crystal & symmetry & theory & volume [Å³/atom] & measured \\
\hline
Ti2AlSn & P4/mmm & DFT (r2SCAN) & 17.5 & - \\
BiGaHf4 & I422 & DFT (r2SCAN) & 21.3 & - \\
Fe3LiCs2F12 & R-3m & r2SCAN+U & 15.5 & - \\
Co2Ti3Si3 & Cmcm & DFT (r2SCAN) & 13.4 & - \\
Ce2SrRb3S6 & C2/m & r2SCAN+rVV10 & 29.3 & - \\
alumina & Cmc21 & DFT (r2SCAN) & 13.1 & Al2O3 (R-3c): volume 8.53 Å³/atom (diffraction) \\
W2TiScC3 & Cm & DFT (r2SCAN) & 12.0 & - \\
PdSr2Si & Amm2 & DFT (r2SCAN) & 28.6 & - \\
NpCs5O5 & C2/m & r2SCAN+U & 31.2 & - \\
AgPd5Y2 & Pbam & DFT (r2SCAN) & 17.5 & - \\
Ga10NiY2 & I4/mmm & DFT (r2SCAN) & 18.1 & - \\
Hg2CuRb3F9 & C2/m & r2SCAN+U & 16.8 & - \\
K3PS3 & P213 & r2SCAN+rVV10 & 28.2 & - \\
Pu2BiK3S6 & C2/m & r2SCAN+rVV10 & 26.8 & - \\
CoSc6As2 & P-62m & DFT (r2SCAN) & 19.7 & - \\
Ag5ScLa4 & P4/mmm & DFT (r2SCAN) & 26.0 & - \\
Ga3IrCa3Ge2 & P-62m & DFT (r2SCAN) & 20.0 & - \\
KTl2RhCl6 & P21/c & r2SCAN+rVV10 & 27.1 & - \\
Rh6VTa & P4/mmm & DFT (r2SCAN) & 13.9 & - \\
Y2RuIr3Si4 & P-4m2 & DFT (r2SCAN) & 16.6 & - \\
PdSrBaSi & R3m & r2SCAN+rVV10 & 34.8 & - \\
Ti2Nb3Mo2 & C2/m & DFT (r2SCAN) & 16.9 & - \\
AuCuCaGe2 & I-4m2 & DFT (r2SCAN) & 18.9 & - \\
RuY4Ge8 & Pmm2 & DFT (r2SCAN) & 20.8 & - \\